{"compound": "AgCuCdSiTe4", "space_group": "I-4", "method": "DFT-HSE06", "volume per atom [Å^3/atom]": 29.9}
{"compound": "Ta3VC2Si2", "space_group": "Pm", "method": "DFT-HSE06", "volume per atom [Å^3/atom]": 13.1}
{"compound": "ThTeF2", "space_group": "Pmmn", "system": "[001] axis strained uniaxially by -2.4%", "method": "DFT-r2SCAN", "volume per atom [Å^3/atom]": 19.3}
{"compound": "Au4In7Sb", "space_group": "P-43m", "method": "AM05", "volume per atom [Å^3/atom]": 23.7}
{"compound": "Hf2SbAsBi2", "space_group": "P4mm", "method": "mBEEF", "volume per atom [Å^3/atom]": 24.2}
{"compound": "CaCu2SeS", "space_group": "C2/m", "method": "DFT-r2SCAN", "volume per atom [Å^3/atom]": 18.3}
{"compound": "Ti3Se2S4", "space_group": "C2/m", "system": "at p = 1 GPa", "method": "HSE06+D3(BJ)", "volume per atom [Å^3/atom]": 18.4}
{"compound": "TeCl3", "space_group": "Cm", "method": "r2SCAN+rVV10", "volume per atom [Å^3/atom]": 29.2}
{"compound": "Zr8Pt2AgAu", "space_group": "I4/mmm", "system": "biaxially strained by -2.4% in the (100) plane", "method": "DFT-HSE06", "volume per atom [Å^3/atom]": 20.1}
{"compound": "AlHf2Ti", "space_group": "P4/mmm", "method": "DFT-PBEsol", "volume per atom [Å^3/atom]": 18.8}
{"compound": "Ru2Ni", "space_group": "P-62m", "method": "vdW-DF2", "volume per atom [Å^3/atom]": 13.9}
{"compound": "Pt3Cu", "space_group": "I4/mmm", "method": "DFT-HSE06", "volume per atom [Å^3/atom]": 14.4}
{"compound": "Nb2GaSb3", "space_group": "P-4m2", "method": "DFT-r2SCAN", "volume per atom [Å^3/atom]": 20.4}
{"compound": "PdNiGe", "space_group": "P4/nmm", "system": "[001] axis strained uniaxially by +0.5%", "method": "DFT-r2SCAN", "volume per atom [Å^3/atom]": 13.5}
{"compound": "CoPt2NiSi2", "space_group": "R3m", "system": "biaxially strained by -0.75% in the (0001) plane", "method": "DFT-PBEsol", "volume per atom [Å^3/atom]": 13.4}
{"compound": "BaZn2SiGe", "space_group": "Imm2", "method": "PET-MAD-S 1.6 (machine-learned potential)", "volume per atom [Å^3/atom]": 21.1}
{"compound": "Sn2GeSi", "space_group": "Pmm2", "system": "+1.5% biaxial strain in the (001) plane", "method": "GFN1-xTB (tight binding)", "volume per atom [Å^3/atom]": 27.9}
{"compound": "NbMoRhAl", "space_group": "P4mm", "method": "DFT-PBEsol", "volume per atom [Å^3/atom]": 15.2}
{"compound": "LiLuNiSn", "space_group": "F-43m", "system": "-2% biaxial strain in the (001) plane", "method": "DFT-PBEsol", "volume per atom [Å^3/atom]": 15.8}
{"compound": "Nb", "space_group": "Fddd", "method": "GAM", "volume per atom [Å^3/atom]": 18.5, "measured": "Nb (Im-3m): volume 18.07 Å³/atom (diffraction)"}
{"compound": "Y5InN6", "space_group": "P2/m", "system": "biaxially strained by +1.6% in the (010) plane", "method": "DFT-r2SCAN", "volume per atom [Å^3/atom]": 14.7}
{"compound": "La6As2SbBi3", "space_group": "C2/m", "system": "at 3 GPa", "method": "DFT-PBEsol", "volume per atom [Å^3/atom]": 31.1}
{"compound": "NiCuAg3", "space_group": "Cm", "method": "DFT-PBEsol", "volume per atom [Å^3/atom]": 14.3}
{"compound": "LuBiO3", "space_group": "R-3", "method": "DFT-r2SCAN", "volume per atom [Å^3/atom]": 14.9}